When AlScHf (#194) is calculated with hybrid DFT (HSE06), the calculated VBM–CBM gap is 0.0 eV.
When C10H22 (P-1) (at 2 GPa) is calculated with DFT-LDA, the calculated VBM–CBM gap is 6.2 eV.
We ran PET-OMat-S (machine-learned potential) on Hf3Co3Cu4 (P3m1) and found that its Voigt–Reuss–Hill shear modulus is 24.99 GPa, its aggregate Young's modulus Y (VRH) is 69.80 GPa, its elastic stiffness constant C11 is 125.3 GPa, its elastic stiffness constant C12 is 93.24 GPa, its elastic stiffness constant C13 is 99.10 GPa and its elastic stiffness constant C33 is 213.2 GPa.
When Ni2Ru4Lu5La (#139) is calculated with PET-OMat-S (machine-learned potential) (remark: without LO-TO splitting), the maximum zone-center phonon frequency (no LO-TO splitting) is 167 cm^-1.
When InGa2AlSb4 (P-42m) is calculated with PET-MAD-S 1.6 (machine-learned potential), the formation energy per atom is -0.2 eV per atom.
We ran PET-MAD-S 1.6 (machine-learned potential) on InGa3BAs5 (R3m) and found that its V/N is 22 Å³/atom.
We ran TPSS on C20H16 (#2) (remark: doubtful) and found that its electron effective mass m* is 5.77 mₑ.
We ran RPA@r2SCAN on Co2ZrMg (#225) and found that its formation energy per atom is -0.1 eV per atom.
We ran DFT (PBEsol) on CdLi2STe (#156) and found that its K0 is 34 GPa.
As measured, C12H14Cl2N2O8 (P-1) has a = 6.069, b = 6.726, c = 9.8 Å (single crystal, 120 K, single-crystal X-ray diffraction, on the paper's own axes). When C12H14Cl2N2O8 (P-1) (at 3 GPa) is calculated with HSE06+D3, the cell parameter a is 5.903 Å, the cell parameter along the b axis is 6.236 Å, the c lattice constant is 9.406 Å, the mass density is 1.907 g/cm^3, the mean NN distance is 1.184 Å and the shortest H–neighbor distance in the first coordination shell is 1.075 Å.
We ran DFT (r2SCAN) on HgTl2PbBr4 (C2/m) (-1.5% biaxial strain in the (100) plane) and found that its electron effective mass m* is 0.34 mₑ.
In the lab, Fe3Ge (Pm-3m) shows an ordered moment of 2.2 μB (for Fe, by magnetisation measurements). We ran DFT (r2SCAN) on Fe3Ge (Pm-3m) and found that its DOS within ~0.2 eV of EF is 0.394 states/eV per atom, its avg. Fermi velocity vF is 5.326 10⁵ m/s, its spin polarization near the Fermi level is 8.34 % and its largest single-site spin moment (m_max) is 2.721 μ_B.